Computed values

[r2SCAN+rVV10] Swarts reagent (SbF3) in Ama2, No. 40: energy required to separate the solid into free neutral atoms = 3.87 eV atom⁻¹; vs expt.: cohesive energy = 3.66 eV per atom (heats of formation)
[PBEsol] chalcopyrite copper iron disulfide: heat of formation = -0.37 eV atom⁻¹; vs expt.: formation enthalpy = -0.505 eV/atom (chalcopyrite, 298 K)
[B3LYP] Rb4Ge(P2S6)2 in C2/c: calculated minimum direct band gap = 3.63 eV
[HSEsol] RTP (RbTiO(PO4)) in Pna21, No. 33: cell volume per atom = 13.6 Å³/atom; vs expt.: volume = 13.91 Å³/atom (293 K, diffraction)
[PBE0] 9R-barium ruthenium trioxide: heat of formation = -1.90 eV atom⁻¹
[r2SCAN+rVV10, corrected for spin-orbit coupling] Sc5Sn3 in P63/mcm: heat of formation = -0.79 eV atom⁻¹
[r2SCAN+D4] Cr2GeC MAX phase in P63/mmc: heat of formation = -0.07 eV atom⁻¹
[MS2] wurtzite indium mononitride in P63mc, No. 186: a-axis lattice constant = 3.546 Å, lattice constant c = 5.723 Å; vs expt.: a = 3.545, c = 5.703 Å (wurtzite, polycrystal, c-axis oriented)
[RPBE, Reuss's bound, as under hydrostatic pressure] magnesite (magnesium carbonate) in R-3c, No. 167: K_0 = 88 GPa; vs expt.: bulk modulus = 113.8 GPa (calcite type, 298 K, adiabatic, Hill average of single-crystal stiffnesses, ultrasonic pulse)
[PBEsol] calcium gadolinium oxoborate (Ca4GdO(BO3)3) in Cm, No. 8: elastic constant C33 = 163 GPa, elastic constant C44 = 27.8 GPa, elastic constant C66 = 50.2 GPa
[r2SCAN+D4] type-I clathrate Ba4Cu3Ge20: a-axis lattice constant = 10.646 Å; vs expt.: a = 10.676 Å (diffraction)
[PBE] CsH2PO4 in P21/m: heat of formation = -1.83 eV atom⁻¹; vs expt.: formation enthalpy = -374 kcal/mol (298 K)
[PBEsol] sulvanite (Cu3VS4): a-axis lattice constant = 5.322 Å; vs expt.: a = 5.391 Å (X-ray diffraction)
[r2SCAN-L] ThSi in Pnma: heat of formation = -0.69 eV atom⁻¹; vs expt.: formation enthalpy = -30.6 kcal/mol (298 K)
[r2SCAN0] rock-salt LiCl in Fm-3m: K_0 = 36 GPa; vs expt.: bulk modulus = 31.9 GPa (piston volume)
[r2SCAN, corrected for spin-orbit coupling] Ce3Pd3Bi4 in I-43d: heat of formation = -0.88 eV atom⁻¹
[PBE+D3] Na3VB6O13 in P212121: calculated energy gap = 3.43 eV
[PBE0] L12 YPd3 in Pm-3m, No. 221: cell volume per atom = 17.2 Å³/atom; vs expt.: volume = 16.74 Å³/atom (diffraction)
[RPBE] C15 LaPt2: total magnetic moment per atom = 0.00 Bohr magnetons per atom
[optB88-vdW] scheelite calcium wolframate: heat of formation = -2.94 eV atom⁻¹; vs expt.: formation enthalpy = -1645.2 kJ/mol (scheelite, 298.15 K)
[LAK] Pb2MnO4 in P-421c, No. 114: a-axis lattice constant = 13.110 Å, lattice constant c = 5.204 Å; vs expt.: a = 12.773, c = 5.142 Å (diffraction)
[r2SCAN] cubic dimagnesium germanide: elastic constant C33 = 124 GPa, elastic constant C44 = 48.5 GPa, elastic constant C66 = 48.5 GPa; vs expt.: C44 = 46.5 GPa
[PBE0] ilmenite NiTiO3 in R-3: cell volume per atom = 10.0 Å³/atom; vs expt.: volume = 10.08 Å³/atom (diffraction)
[HSE06] dipotassium peroxide (K2O2) in Cmce, No. 64: calculated minimum direct band gap = 4.11 eV
[r2SCAN] aluminium (Al) in Fm-3m, No. 225: K_0 = 94 GPa; vs expt.: bulk modulus = 75.5 GPa (293 K, 99.99% purity)
[G0W0@HSE06] chalcopyrite LiInTe2 in I-42d, on the r2SCAN+rVV10 structure: calculated energy gap = 2.87 eV; vs expt.: band gap = 1.5 eV (tetragonal, direct)
[r2SCAN+D4] VCo3 in P63/mmc, No. 194: heat of formation = -0.05 eV atom⁻¹
[r2SCAN+D3] rock-salt ytterbium(II) telluride: K_0 = 44 GPa; vs expt.: bulk modulus = 46 GPa (powder, high-pressure X-ray diffraction)
[PBE] rock-salt LaTe in Fm-3m: heat of formation = -1.59 eV atom⁻¹; vs expt.: formation enthalpy = -279.2 kJ/mol, or -1.447 eV/atom (298 K, Knudsen effusion mass spectrometry)
[HSE06] fluorite-type plumbous fluoride: calculated energy gap = 5.74 eV; vs expt.: band gap = 5.84 eV (298 K, reflectance)
[B3LYP] bismuth tellurium iodide (BiTeI) in P3m1, No. 156 (remark: it relaxed far from the starting structure): cell volume per atom = 62.6 Å³/atom
[B3LYP] Pb7Bi4Se13 in C2/m, No. 12, structure relaxed with r2SCAN+rVV10: calculated minimum direct band gap = 1.41 eV; vs expt.: band gap = 0.29 eV (monoclinic)